Computed values

Formula & Symmetry & System & Functional & Remark & Result & observed \\
\hline
InGaS2Te & Cc & - & vdW-DF-cx & - & energy of mixing from Ga2S2Te and In2S2Te in the Cc structure 10.66 meV/atom & - \\
RbTaF₆ & Fm-3m, no. 225 & - & DFT-r2SCAN & doubtful & mean electron effective mass 8.49 m_e & - \\
SnGe4 & Imma & +2.4% biaxial strain in the (100) plane & SOGGA & - & density of states within about 0.2 eV of the Fermi level 0.089 states/eV per atom & - \\
MnAl & Pm-3m, no. 221 & -1% biaxial strain in the (111) plane & r2SCAN+SOC & - & density of states within about 0.2 eV of the Fermi level 0.529 states/eV per atom; largest spin moment on one atom 3.313 μB; largest orbital moment on one atom, in size 0.012 μB & unstrained MnAl (τ, P4/mmm): ordered moment = 1.94 μB (for Mn) \\
YSc₂Al₂N₅ & I4/mmm, no. 139 & - & optB86b-vdW & doubtful: it includes the strain energy of another functional's geometry & formation energy -1.57 eV/atom & - \\
LiNbO3-type MgTiO₃ & - & - & DFT (LDA) & doubtful: it includes the strain energy of another functional's geometry & formation energy -3.28 eV/atom & MgTiO3 (R-3): formation enthalpy = -1571.8 kJ/mol, or -3.2581 eV/atom (298 K) \\
RbKPdCl₄ & Pmmm, no. 47 & - & DFT-PBEsol & - & shear modulus (Hill average) 7.84 GPa; Young's modulus (Hill average) 19.71 GPa; highest zone-centre vibration of the computed cell 334.9 cm⁻¹; Poisson's ratio (Hill average) 0.257; longitudinal speed of sound in a polycrystal 2.855 km/s; transverse speed of sound in a polycrystal 1.634 km/s & - \\
Fe₃GaN & Pm-3m, no. 221 & - & DFT-PBEsol & - & formation energy -0.29 eV/atom & - \\
PtCd₃ & Pmmm, no. 47 & on the lattice of PtAu3 & HISS & - & density of states within about 0.2 eV of the Fermi level 0.229 states/eV per atom; mean Fermi velocity 13.05 10⁵ m/s & - \\
zinc-blende MgTe & - & - & r2SCAN50 & - & calculated band gap 5.53 eV & band gap = 3.5 eV (quoted in the Experimental column of Table 1) \\
La3YIn4O12 & Pm & - & DFT-PBEsol & - & mean electron effective mass 0.44 m_e & - \\
Sr₂Cu₂CdO₂Se₂ & I4/mmm, no. 139 & - & DFT-PBEsol & - & formation energy -1.32 eV/atom & - \\
Sr₂NbO₄ & I4/mmm, no. 139 & at 20 GPa & DFT-HSE06 & - & calculated band gap 0.00 eV & - \\
KBr2 & C2/m & +4.5% biaxial strain in the (100) plane & DFT-r2SCAN & - & energy relative to the unstrained cell 5.584 meV/atom; mean in-plane stress, positive in tension 0.513 GPa & - \\
YAu2Al2 & I4/mmm & - & MS-B86bl & - & volume 19.7 Å³/atom & - \\
MgCdZn2Se2S2 & C2 & -2.25% biaxial strain in the (001) plane & DFT (LDA) & - & volume 22.3 Å³/atom & - \\